We ran r²SCAN on CrAl3 intermetallic (space group I4/mmm) (uniaxial strain ε = +2% along [001]) (remark: not the ground state; doubtful) and found that its volume is 14.9 Å³ per atom.
We ran LAK on rock-salt CdTe (space group Fm-3m) (-1.5% biaxial strain in the (111) plane) and found that its volume is 29.9 Å³ per atom. When unstrained CdTe (F-43m) is measured, the volume is 34.01 Å³/atom (diffraction).
We ran GGA-PBEsol on Ca5Ir3S12 (calcium iridium sulfide) (space group P-62m) (uniaxial strain ε = +0.8% along [1-100]) and found that its volume is 19.5 Å³ per atom.
We ran PET-OMAD-S (machine-learned potential) on MgSnTe2 (magnesium tin telluride) (space group P4/nmm) and found that its volume is 28.5 Å³ per atom.
When Li2ZnSi (lithium zinc silicide) (space group F-43m) is calculated with WC, the volume is 13.6 Å³ per atom. Experimentally, Li2ZnSi (P-3m1) has a volume of 16.06 Å³/atom (diffraction).
When TiSnN2H2 (space group P4mm) is calculated with DFT-LDA, the volume is 10.2 Å³ per atom.
We ran r²SCAN on Sb4SeTe5 (space group Imm2) and found that its volume is 31.0 Å³ per atom.
We ran r²SCAN on Mg2InSbO6 (space group R3) (uniaxial strain ε = -2% along [0001]) and found that its volume is 11.1 Å³ per atom.
When Hg3MgSTe3 (space group R3m) is calculated with DFT-LDA, the volume is 30.2 Å³ per atom.
We ran GGA-PBEsol on Nb2MoO8 (niobium molybdenum oxide) (space group Cmm2) (uniaxial strain ε = -2.4% along [010]) and found that its volume is 13.7 Å³ per atom.
When ordered Cd0.8Hg0.2O (space group C2/m) (+2.4% biaxial strain parallel to (001)) is calculated with GGA-PBEsol, the volume is 13.6 Å³ per atom.
We ran r²SCAN on AlSb (aluminum antimonide) (space group R-3m) (at 6 GPa) and found that its volume is 20.8 Å³ per atom. Experimentally, AlSb (F-43m) at ambient pressure has a volume of 28.86 Å³/atom (diffraction).
When MoRu5 intermetallic (space group Cmmm) (at 6 GPa) is calculated with vdW-DF-cx, the volume is 13.6 Å³ per atom.
When Ti2Ag intermetallic (space group I4/mmm) (uniaxial strain ε = -0.75% along [001]) is calculated with GGA-PBEsol, the volume is 16.6 Å³ per atom.
When pyrite-type SiO2 is calculated with DFT-LDA, the volume is 7.2 Å³ per atom. Experiment gives SiO2 (P3221) a volume of 12.56 Å³/atom (diffraction).
When NaVN2 (sodium vanadium nitride) (space group Fd-3m) is calculated with PET-OMat-S+D3(BJ) (machine-learned potential), the volume is 17.3 Å³ per atom.
When Na2CuSbS4 (space group Amm2) (-3% biaxial strain parallel to (001)) is calculated with r²SCAN, the volume is 24.6 Å³ per atom.
When MgHf2Pt4Zn intermetallic (space group R-3m) (uniaxial strain ε = +2.4% along [0001]) is calculated with HSE, the volume is 16.8 Å³ per atom.
When BaNa2SiS3Se (space group P1) is calculated with MACE-MPA-0 (machine-learned potential), the volume is 25.9 Å³ per atom.
When NbPt4Se8Te2 (space group P3m1) (at 2 GPa) is calculated with HSE06+D3(BJ), the volume is 19.7 Å³ per atom.
When C4HN5 (space group P21/c) is calculated with r2SCAN+D3(BJ), the volume is 12.2 Å³ per atom. Measurements on C4HN5 (P21/c) find a volume of 12.52 Å³/atom (110 K, diffraction).
When PuSe (plutonium selenide) (space group Pm-3m) is calculated with r²SCAN, the volume is 23.2 Å³ per atom. Measurements on PuSe (Fm-3m) find a volume of 24.05 Å³/atom (diffraction).
We ran SevenNet-l3i5 (machine-learned potential) on NbMoW2Ru4Co8 (space group I4mm) and found that its volume is 12.8 Å³ per atom.
When InSiO (space group R-3m) is calculated with GGA-PBEsol, the volume is 15.9 Å³ per atom.